First-principles data

## BaCaTi2O6 [P4/mmm]
DFT-PBEsol results
lattice parameter along the a axis: 3.919 Å
c lattice constant: 7.819 Å
ρ_calc: 5.105 g/cc
average nearest-neighbor distance ⟨dNN⟩: 2.100 Å
mean Ca–neighbor distance (12 nearest neighbors): 2.720 Å

## trigonal tellurium
PW91 results
remark: doubtful: the gap is so narrow that the bands may be crossed or inverted
theoretical smallest direct gap: 0.113 eV
measured: band gap = 0.32 eV (hexagonal, electrical conductivity)

## monoclinic MoZr3Hf2N6 [No. 6], neutral O interstitial (O(i)), 24-atom supercell, referenced to the pure elements
DFT-PBEsol results
formation enthalpy: -0.7 eV

## hexagonal germanium oxide
GLLB-SC results
theoretical band gap: 6.2 eV
measured: band gap = 6.6 eV (hexagonal, quartz type)

## monoclinic Mo2CoW [No. 12]
MACE-MPA-0 (machine-learned potential) results
shear modulus (VRH average): 72.38 GPa
Hill Young's modulus EH: 197.7 GPa
ω_max(Γ) of the simulation cell: 221.3 1/cm

## rhombohedral PdRuSi4 [No. 166], As-for-Si substitution (As(Si)) (10-fold site), 25% As doping
DFT (r2SCAN) results
average DOS within approximately ±0.4 eV of the Fermi level: 0.312 states/eV per atom

## orthorhombic ordered In1.5Al0.5NP [No. 35], Hg-for-In substitution (Hg(In)) (site 2 of 2), 16.7% Hg doping
vdW-DF2 results
average DOS within approximately ±0.4 eV of the Fermi level: 0.159 states/eV per atom

## monoclinic Al4B2O [No. 8]
DFT (r2SCAN) results
ρ_calc: 2.282 g/cc
average nearest-neighbor distance ⟨dNN⟩: 1.872 Å
lattice parameter along the a axis: 11.35 Å
b-axis length: 6.783 Å
c lattice constant: 6.639 Å
lattice parameter β (conventional cell): 124.0 deg

## aluminium arsenide
MACE-MPA-0 (machine-learned potential) results
shear modulus (VRH average): 35.29 GPa
Hill Young's modulus EH: 93.09 GPa
elastic tensor component C11: 114.8 GPa
elastic tensor component C12: 71.04 GPa
elastic tensor component C44: 48.63 GPa
VRH Poisson's ratio: 0.319
measured: shear modulus = 42.4 GPa, Young's modulus = 116 GPa, C11 = 120.5 GPa (cubic, 298 K), C12 = 57.2 GPa (zinc blende, 300 K), C44 = 59.5 GPa (zinc blende, 300 K), Poisson's ratio = 0.3 (zincblende)

## TiWMoNi [F-43m], (110) surface, 4.4 Å film
DFT-PBE results
average DOS within approximately ±0.2 eV of the Fermi level: 1.123 states/eV per atom

## orthorhombic AlHf3N(110) slab [No. 63], d_slab = 12.6 Å
RPBE results
work function: 2.8 eV

## triclinic Ge5Si7 [No. 1], Ga-for-Ge substitution (Ga(Ge)) (site 5 of 5), substituted fraction x = 1/10
DFT-PBE results
lattice parameter along the a axis: 3.949 Å
b-axis length: 6.834 Å
c lattice constant: 10.51 Å
mean dopant–neighbour distance over the 4 closest atoms: 2.431 Å
lattice volume change on a per-atom basis: 0.313 %

## γ-GaSe [R3m], sheet, 1 layer
DFT (r2SCAN) results
VBM depth below vacuum: 6.1 eV
measured: GaSe (P-6m2): ionisation energy = 5.4 eV (ultraviolet photoemission in ultrahigh vacuum)

## Li2TiF6 [P42/mnm], neutral F vacancy (site 2 of 2), 36-atom cell, from the pure elements
RPBE results
remark: doubtful: it includes the strain energy of another functional's geometry
formation enthalpy: 4.6 eV

## orthorhombic ordered Sn0.5Si0.5HfO4 [No. 71], neutral vacancy on the O sublattice (V(O)) (next to 2 Hf and 1 Sn), 36-atom supercell, referenced to the pure elements
MACE-MPA-0 (machine-learned potential) results
formation enthalpy: 4.7 eV

## petříčekite (copper diselenide), (110) facet, d_slab = 7.9 Å
DFT-PBEsol results
average DOS within approximately ±0.2 eV of the Fermi level: 0.504 states/eV per atom